formula & space group & system & lab value & method & result \\
\hline
GeGa2Te4 & R-3m & - & - & rev-vdW-DF2 & lattice constant a 4.092 Å; lattice constant c 39.38 Å; density 6.301 g/cm³; mean distance to the nearest neighbour 2.815 Å \\
PtNiGe₂ & P2₁/m & -1% equibiaxial strain in (001) & - & DFT-PBE & lattice constant a 5.465 Å; lattice constant b 3.606 Å; lattice constant c 6.179 Å; density 10.88 g/cm³; mean distance to the nearest neighbour 2.416 Å; shortest distance from Ge to its first shell of neighbours 2.353 Å \\
CdGa₂SnO₆ & P-6m2 & external pressure of 9 GPa & - & DFT (r2SCAN) & lattice constant a 3.370 Å; lattice constant c 12.07 Å; density 6.524 g/cm³; mean distance to the nearest neighbour 1.984 Å; mean distance from the Ga site to its 6 nearest neighbours 2.137 Å \\
HfZr & Cmmm & at 3 GPa & - & DFT-PBE & lattice constant a 3.174 Å; lattice constant b 5.253 Å; lattice constant c 5.267 Å; density 10.20 g/cm³; mean distance to the nearest neighbour 3.069 Å; shortest distance from Hf to its first shell of neighbours 3.069 Å \\
Li₂PtPdZn₄ & R-3m & - & - & DFT (LDA) & lattice constant a 4.204 Å; lattice constant c 20.56 Å; density 9.132 g/cm³; mean distance to the nearest neighbour 2.563 Å; shortest distance from Pd to its first shell of neighbours 2.566 Å; longest distance from Pd to its first shell of neighbours 2.571 Å \\
CoPt₃Ni₂Cu₆ & Pmm2 & +2.4% equibiaxial strain in (100) & - & DFT-PBEsol & lattice constant a 2.578 Å; lattice constant b 13.02 Å; lattice constant c 4.489 Å; density 12.60 g/cm³; mean distance to the nearest neighbour 2.571 Å; shortest distance from Ni to its first shell of neighbours 2.578 Å \\
SnGe₂SiO₈ & C2/m & +0.5% equibiaxial strain in (001) & - & DFT (r2SCAN) & lattice constant a 8.826 Å; lattice constant b 5.881 Å; lattice constant c 4.448 Å; density 6.044 g/cm³; mean distance to the nearest neighbour 1.845 Å; shortest distance from O to its first shell of neighbours 1.777 Å \\
Föppl-structure dilithium peroxide & - & - & a = 3.142, c = 7.65 Å (experimental geometry quoted from Föppl), density = 2.297 g/cm³ & DFT-PBEsol & lattice constant a 3.125 Å; lattice constant c 7.558 Å; density 2.383 g/cm³; mean distance to the nearest neighbour 1.787 Å \\
TiTaCo₆ & P4/mmm & - & - & DFT (LDA) & lattice constant a 3.531 Å; lattice constant c 7.031 Å; density 11.04 g/cm³; mean distance to the nearest neighbour 2.474 Å \\
HfZrSeS₃O₂ & - & sheet & - & DFT-PBE & lattice constant a 3.528 Å; lattice constant b 5.034 Å; mean distance to the nearest neighbour 2.120 Å; height between the outermost atoms 6.273 Å; shortest distance from Se to its first shell of neighbours 1.914 Å; longest distance from Se to its first shell of neighbours 1.914 Å \\
antimony oxysulfide (Sb₂OS₂) & - & sheet, uniaxial strain of +2.4% in the sheet plane, transverse to the shortest primitive vector & - & DFT (r2SCAN) & lattice constant a 4.046 Å; lattice constant b 10.47 Å; mean distance to the nearest neighbour 2.275 Å; height between the outermost atoms 3.025 Å; shortest distance from S to its first shell of neighbours 2.415 Å; longest distance from S to its first shell of neighbours 2.730 Å \\
In₂Al₄N₅Sb & P3m1 & external pressure of 1 GPa & - & rev-vdW-DF2 & lattice constant a 3.192 Å; lattice constant c 19.49 Å; density 5.111 g/cm³; mean distance to the nearest neighbour 2.021 Å; shortest distance from In to its first shell of neighbours 2.066 Å; longest distance from In to its first shell of neighbours 2.263 Å \\
InGaNSb & R3m & - & - & DFT-PBE & lattice constant a 3.938 Å; lattice constant c 20.11 Å; density 5.910 g/cm³; mean distance to the nearest neighbour 2.211 Å \\
HfTi₃Si₄ & Pm & +1.5% equibiaxial strain in (001) & - & DFT (r2SCAN) & lattice constant a 5.136 Å; lattice constant b 3.722 Å; lattice constant c 6.532 Å; density 5.778 g/cm³; mean distance to the nearest neighbour 2.521 Å; shortest distance from Ti to its first shell of neighbours 2.577 Å \\
Cd₃ZnS₄ & P-43m & - & - & DFT (LDA) & lattice constant a 5.653 Å; density 4.879 g/cm³; mean distance to the nearest neighbour 2.383 Å; shortest distance from S to its first shell of neighbours 2.316 Å; longest distance from S to its first shell of neighbours 2.495 Å \\
BiSb₃Te₆ & R3m & - & - & PBE+D3(BJ) & lattice constant a 4.303 Å; lattice constant c 59.87 Å; density 6.953 g/cm³; mean distance to the nearest neighbour 3.049 Å \\